CsV₂P₂ (#139); PET-OMat-S (machine-learned potential); volume per atom: 23.7 Å³ per atom
anatase hafnia, -2% (001) biaxial strain; PET-OMAD-S (machine-learned potential); volume per atom: 13.6 Å³ per atom; vs experiment: unstrained HfO2 (P21/c): volume 11.53 Å³/atom (diffraction)
palladium dioxide (#141); MACE-MPA-0 (machine-learned potential); volume per atom: 13.0 Å³ per atom
IrCS4 (P21/c); DFT (PBEsol); volume per atom: 17.6 Å³ per atom
LaScAl2O6 (Imm2), +0.5% uniaxial strain along [001]; PET-OMat-S (machine-learned potential); volume per atom: 10.6 Å³ per atom
HgZnSTe (#160), +1.5% [11-20] uniaxial strain; DFT (PBE); volume per atom: 28.2 Å³ per atom
tetragonal SRO (#140), +2.4% [100] uniaxial strain; DFT (PBEsol); volume per atom: 12.0 Å³ per atom; vs experiment: unstrained SrRuO3 (Pnma): volume 12.08 Å³/atom (diffraction)
tin (#194); DFT (PBE); volume per atom: 36.5 Å³ per atom; vs experiment: Sn (I41/amd): volume 27.05 Å³/atom (diffraction)
In2Al5As7 (I-4m2); DFT (PBEsol); volume per atom: 24.3 Å³ per atom
PZT 50/50 (#25), relaxed from a Pmm2 structure; DFT (PBE); volume per atom: 14.3 Å³ per atom
L10 CoNi, under 15 GPa pressure; DFT (PBEsol); volume per atom: 9.8 Å³ per atom
CSi5 (C2/m); DFT-LDA; volume per atom: 16.2 Å³ per atom